Calculated properties

r²SCAN+SOC run on trigonal Al3B3As4Sb2 (space group P3m1), (0001) plane strained biaxially by +0.75% finished: volume = 20.2 Å³/atom
MS1 run on tetragonal Au2ZrAl (space group P4/mmm) finished: volume = 17.4 Å³/atom
PBEsol run on tetragonal ZnAl2SnAs4 (space group I-42m) finished: volume = 23.9 Å³/atom
PET-OMat-S (machine-learned potential) run on tetragonal HfTaNi2Ge4 (space group P4mm) finished: volume = 15.5 Å³/atom
PBEsol run on monoclinic Li2Sn2Se3 (space group C2/m) finished: volume = 23.3 Å³/atom
PBEsol run on NiAs-type TiS finished: volume = 14.3 Å³/atom [measured: volume = 15.18 Å³/atom (diffraction)]
PBEsol run on orthorhombic ordered KNa0.5Li0.5S0.5Se0.5 (space group Pmm2) finished: volume = 24.8 Å³/atom
PBEsol run on orthorhombic ordered Sn0.25Si0.75 (space group Pmmn), (010) plane strained biaxially by -2.25% finished: volume = 22.6 Å³/atom
r²SCAN run on CaO2 (space group Immm) finished: volume = 12.8 Å³/atom
SevenNet-l3i5 (machine-learned potential) run on orthorhombic NbVN2 (space group Imm2), under uniaxial strain of +2.4% in the [001] direction finished: volume = 10.1 Å³/atom
r²SCAN run on Rb2NaInI3Cl (space group Pm) finished: volume = 41.4 Å³/atom
r²SCAN run on cubic LaIr2 (space group Fd-3m) finished: volume = 19.0 Å³/atom [measured: volume = 18.92 Å³/atom (diffraction)]